crystal  space group  system  functional  result  experiment
A15 V3Si  -  P = 6 GPa  r²SCAN  calculated VBM–CBM gap 0.00 eV  V3Si (Pm-3n) at ambient pressure: band gap = 0 eV (a metal, no gap)
NaI  Fm-3m  -  TPSS  volume 34.5 Å³/atom  volume = 33.90 Å³/atom (diffraction)